First-principles data

orthorhombic WF₆ by DD-r²SCANH with spin-orbit coupling => calculated energy gap 9.9 eV
Sr₆BiAlB₆O₁₈ (R3̄) by HSE06 => calculated energy gap 5.6 eV
Cu₂SrGeSe₄ (Ama2) by HSEsol => calculated energy gap 1.8 eV
ZnSe (P6₃mc) by HSE06 => calculated energy gap 2.3 eV; vs experiment: ZnSe (cubic, F-43m): band gap 2.8 eV
MgAl2SiN4 (I-42m) by HSE06 => calculated energy gap 4.5 eV
MnCaSiO₄ (Pnma) by r²SCAN+U => calculated energy gap 3.2 eV
KNOF₂ (Pnma) by HSE06 => calculated energy gap 5.1 eV
gamma-MgH2 (Pbcn) by HSE06 => calculated energy gap 4.7 eV
CdI2-type PtSe₂ by HSE06+D3 => calculated energy gap 0.0 eV; vs experiment: PtSe2 (1T, P-3m1): band gap 0.62 eV (film, bilayer, scanning tunneling spectroscopy)
BiMg₃Sb (P3m1) by HSE06 (remark: without spin-orbit coupling) => calculated energy gap 0.4 eV
2H-MoTe₂ (P6₃/mmc), start: r²SCAN by GW (G₀W₀@r²SCAN) => calculated energy gap 1.1 eV; vs experiment: band gap 1.0 eV (2H)
IrCo₅ (C2/m) by r2SCAN => calculated energy gap 0.0 eV